HSE06+D3 run on Ba4B11O20F (space group Cmc21, No. 36) finished: volume = 11.8 A^3/atom [experiment: volume 12.04 Å³/atom (296 K, diffraction)]
LDA run on trinickel silicide (space group Pm-3m, No. 221) finished: volume = 10.1 A^3/atom
r2SCAN run on T′-phase neodymium copper oxide finished: volume = 13.7 A^3/atom [experiment: volume 13.45 Å³/atom (20 K, diffraction)]
HSEsol run on zircon-type ytterbium vanadate finished: volume = 12.6 A^3/atom [experiment: volume 12.87 Å³/atom (diffraction)]
r²SCAN0 run on C14 TiCr2 finished: volume = 17.0 A^3/atom [experiment: volume 14.05 Å³/atom (diffraction)]
OFR2 run on fct iron platinum finished: volume = 13.5 A^3/atom [experiment: volume 13.80 Å³/atom (diffraction)]
r²SCAN-L run on hexagonal tantalum diboride finished: volume = 9.2 A^3/atom [experiment: volume 8.93 Å³/atom (diffraction)]
LDA run on Ni4B3 (space group Pnma) finished: volume = 7.9 A^3/atom [experiment: volume 8.36 Å³/atom (diffraction)]
HSE06+D3 run on Rh2FeSn (space group I4/mmm, No. 139) finished: volume = 14.3 A^3/atom
vdW-DF-cx run on Zn2Mo3O8 (space group P63mc, No. 186) finished: volume = 11.0 A^3/atom [experiment: volume 11.06 Å³/atom (293 K, diffraction)]
rev-vdW-DF2 run on α-sodium vanadium trioxide finished: volume = 14.1 A^3/atom [experiment: NaVO3 (Cc): volume 13.74 Å³/atom (diffraction)]
PBE run on matlockite-type lead bromide fluoride finished: volume = 24.6 A^3/atom [experiment: volume 22.10 Å³/atom (diffraction)]
r²SCANh run on rock-salt strontium monoxide (space group Fm-3m, No. 225) finished: volume = 17.1 A^3/atom [experiment: volume 14.99 Å³/atom (diffraction)]
r2SCAN run on caesium tetrachlorocuprate (space group Pnma, No. 62) finished: volume = 33.0 A^3/atom [experiment: volume 32.86 Å³/atom (diffraction)]
vdW-DF-cx run on Ba2GdInTe5 (space group Cmc21, No. 36) finished: volume = 35.3 A^3/atom [experiment: volume 35.32 Å³/atom (153 K, diffraction)]
r²SCAN+D3 run on wurtzite magnesium telluride finished: volume = 33.2 A^3/atom [experiment: volume 32.42 Å³/atom (diffraction)]